DFT results

| Compound | Symmetry | experiment | Method | Result |
|---|---|---|---|---|
| B1 RbCl | - | C44 = 4.84 GPa (210 K) | RPBE | elastic modulus C33 22.6 GPa; elastic modulus C44 5.3 GPa; elastic modulus C66 5.3 GPa |
| Ca(OH)2 | P-3m1 | C33 = 33.6 GPa (portlandite, single crystal, Brillouin spectroscopy), C44 = 12 GPa (single crystal, Brillouin scattering), C66 = 36.3 GPa (single crystal, Brillouin scattering) | optB86b-vdW | elastic modulus C33 48.2 GPa; elastic modulus C44 13.4 GPa; elastic modulus C66 36.6 GPa |
| strontianite (SrCO3) | - | - | revPBE | elastic modulus C33 86.3 GPa; elastic modulus C44 28.8 GPa; elastic modulus C66 19.2 GPa |
| β-brass (ZnCu) | - | C44 = 82.4 GPa (298 K, adiabatic) | revPBE | elastic modulus C33 112 GPa; elastic modulus C44 81.4 GPa; elastic modulus C66 81.4 GPa |
| fcc Pb | - | C44 = 14.4 GPa (fcc, single crystal, 298 K) | LAK | elastic modulus C33 39.0 GPa; elastic modulus C44 13.4 GPa; elastic modulus C66 13.4 GPa |
| cubic W2ZrO8 | P2_13 | C44 = 29.4 GPa (0 K, resonant ultrasound) | r2SCAN+D4 | elastic modulus C33 155 GPa; elastic modulus C44 26.7 GPa; elastic modulus C66 26.7 GPa |
| TaGa3Ca3Si2O14 | P321 | C33 = 227.3 GPa (296 K, at constant electric field), C44 = 41.5 GPa (impedance and pulse-echo), C66 = 38.3 GPa (4.2 K, ultrasonic pulse-echo) | vdW-DF2 | elastic modulus C33 196 GPa; elastic modulus C44 14.7 GPa; elastic modulus C66 37.4 GPa |
| α-Li2O | - | - | LAK | elastic modulus C33 223 GPa |